DFT results

Q: What does SevenNet-l3i5 (machine-learned potential) give for Cd3S2Te (Imm2, No. 44)?
A: The atomic volume is 29 Å3/atom.

Q: What does r²SCAN give for NbIr3Al2 (P4/mmm)?
A: The atomic volume is 14 Å3/atom.

Task: estimate the r²SCAN result for SnSeO5 (C2/c).
Answer: atomic volume 14 Å3/atom

Q: What does PBEsol give for TaCuAgLiTe4 (P222, No. 16) (remark: doubtful)?
A: The atomic volume is 30 Å3/atom.

Task: estimate the r2SCAN+rVV10 result for PtSnSe4 (C2/m, No. 12).
Answer: atomic volume 24 Å3/atom

Q: What does PBEsol give for GaNbTa2N (Cmc21, No. 36)?
A: The atomic volume is 14 Å3/atom.

Q: What does HSE06 give for MgZn2HgSe2Te2 (Pm)?
A: The atomic volume is 28 Å3/atom.

Task: estimate the PBEsol result for FeRbS2 (C2/c, No. 15).
Answer: atomic volume 24 Å3/atom

Q: What does PBEsol give for ordered Cd0.5Hg0.5S0.5Se0.5 (Cm, No. 8)?
A: The atomic volume is 27 Å3/atom.

Q: What does SevenNet-0 (machine-learned potential) give for ordered Fe2CuAl1.5Ga1.5 (I4/mmm, No. 139) (remark: doubtful: it relaxed to a cell whose proportions differ from the given one's by over 8%)?
A: The atomic volume is 12 Å3/atom.

Q: What does rev-vdW-DF2 give for mercuric oxide (C2/c, No. 15)?
A: The atomic volume is 17 Å3/atom.
Measurements on HgO (Imm2) find a volume of 16.13 Å³/atom (diffraction).

Task: estimate the PBEsol result for ZrTiPt2Si2 (R3m).
Answer: atomic volume 18 Å3/atom

Task: estimate the r²SCAN result for Sn3V2Te10 (C2/m, No. 12) (remark: doubtful).
Answer: atomic volume 31 Å3/atom

Task: estimate the PBEsol result for TaMnCa2O6 (P21/m, No. 11).
Answer: atomic volume 12 Å3/atom

Task: estimate the HSE06 result for Ru5CrV6 (Immm, No. 71).
Answer: atomic volume 13 Å3/atom

Q: What does HSE06 give for ordered Mg0.5Zn0.5InSiN3 (P1, No. 1)?
A: The atomic volume is 12 Å3/atom.